| Compound | Symmetry | Case | Method | Cell volume per atom [Å³/atom] | measured |
|---|---|---|---|---|---|
| tetragonal SnGeSi<sub>4</sub> | I-4m2 | - | PBEsol | 23 | - |
| cubic antiperovskite K<sub>3</sub>BrO | - | - | PBE | 29 | - |
| LiLa3 | Pm-3m | - | PET-OMAD-S (machine-learned potential) | 31 | - |
| epsilon-ZrH<sub>2</sub> | I4/mmm | under an applied pressure of 16 GPa | PBEsol | 8 | ZrH2 (I4/mmm) at ambient pressure: volume = 9.09 Å³/atom (diffraction) |
| TiSiC2 | P-4m2 | - | PET-OMat-S (machine-learned potential) | 12 | - |
| trigonal SrGaSiH | P3m1 | - | CHGNet 0.3.0 (machine-learned potential) | 19 | volume = 19.00 Å³/atom (diffraction) |
| Nb<sub>2</sub>AlC MAX phase | - | +3.6% uniaxial strain parallel to [0001] | PET-OMAD-S (machine-learned potential) | 15 | - |
| rock-salt TiC | Fm-3m | - | MEAM (force field) | 11 | volume = 10.13 Å³/atom (diffraction) |
| tetragonal Ta<sub>2</sub>RuAl<sub>5</sub> | P4/mmm | - | PBEsol | 15 | - |
| D022 TiAl<sub>3</sub> | - | +2% uniaxial strain parallel to [110] | MACE-MPA-0 (machine-learned potential) | 16 | - |
| rhombohedral ZnTe | R3m | - | LDA | 27 | ZnTe (F-43m): volume = 28.22 Å³/atom (diffraction) |
| rhombohedral ordered Ga<sub>0.5</sub>Sc<sub>0.5</sub>N | R3m | - | CHGNet 0.3.0 (machine-learned potential) | 13 | - |
| CdSnSSe | R3m | - | LDA | 23 | - |
| half-Heusler ScNiSb | F-43m | +2.4% uniaxial strain parallel to [001] | PET-OMat-S+D3(BJ) (machine-learned potential) | 18 | - |
| O3-NaRhO2 | R-3m | - | PBEsol | 11 | volume = 10.75 Å³/atom (diffraction) |
| cubic Mo<sub>3</sub>TiN<sub>4</sub> | Pm-3m | - | PET-OMat-S (machine-learned potential) | 10 | - |
| CdTe | - | - | LAK | 37 | volume = 34.01 Å³/atom (diffraction) |
| cristobalite-type BAsO<sub>4</sub> | - | - | PBEsol | 12 | volume = 11.26 Å³/atom (diffraction) |
| B2 WMo | Pm-3m | - | MACE-MPA-0 (machine-learned potential) | 16 | - |
| CuAu-ordered GaP<sub>0.5</sub>As<sub>0.5</sub> | - | biaxial ε<sub>∥</sub> = -3%, (001) plane | LDA | 20 | - |
| hexagonal NbB<sub>2</sub> | - | biaxial ε<sub>∥</sub> = -1%, (11-20) plane | PBEsol | 9 | - |
| delafossite LaCuO<sub>2</sub> | - | - | PBEsol | 18 | volume = 18.10 Å³/atom (diffraction) |
| tetragonal BNO<sub>4</sub> | I-4 | - | LDA | 8 | - |
| wurtzite ZnS | - | - | PBEsol | 19 | volume = 19.81 Å³/atom (diffraction) |